First-principles data

[PBE] cubic CrN (remark: not the ground state): DOS near EF (about ±0.2 eV) = 1.159 states/eV per atom, average Fermi velocity = 2.149 10⁵ m/s, spin polarization near the Fermi level = 71.50 %, isotropic shear modulus μ (Hill approximation) = 103.4 GPa, modulus of elasticity (Hill average) = 264.4 GPa, stiffness matrix element C11 = 371.8 GPa [expt.: Young's modulus = 400 GPa (B1-NaCl); CrN (Fm-3m): C11 = 540 GPa (film, X-ray diffraction strain analysis of a polycrystalline coating)]
[PBE] InGaAsSb (space group P3m1): mass density = 5.305 g cm⁻³, average nearest-neighbor distance = 2.595 Å, a = 4.373 Å, unit-cell edge length c = 7.206 Å, mean Ga-site bond distance (CN = 4) = 2.641 Å
[r2SCAN] Nb6SiC2N3 (space group Amm2), -0.8% uniaxial strain along [001]: volume = 12.1 Å³ per atom
[LDA] MgCo6Si6 (space group P6/mmm): calculated bandgap = 0.00 eV
[HSE06] SnGeSi2O8 (space group Immm), +1.5% shear strain between [001] and [100]: calculated bandgap = 4.42 eV
[WC] L10 NiPt (space group P4/mmm): DOS near EF (about ±0.2 eV) = 1.501 states/eV per atom, spin polarization near the Fermi level = -57.30 %, maximum atom-resolved spin moment = 0.776 Bohr magnetons [expt.: Ni0.5Pt0.5 (alloy, Fm-3m): ordered moment = 0.28 μB (for Ni, magnetic diffuse neutron scattering)]
[PBEsol] InGaAlP3 (space group C222) (remark: doubtful): electron band mass = 0.20 m_0
[PBE+D3(BJ)] FeNbSe4 (space group Cm), -1% biaxial strain in the (100) plane: N(EF) = 0.330 states/eV per atom, strain energy = 2.125 meV/atom, half-trace of the in-plane stress tensor (compression negative) = -1.742 GPa